Simulation summary

[HSEsol] Cu₂CrGaO₄ [C2/m, No. 12]: computed band gap = 2.88 eV [experiment: CuGa0.5Cr0.5O2 (alloy, rhombohedral delafossite, R-3m): band gap 2.86 eV (film, 10 K, UV-Vis transmittance)]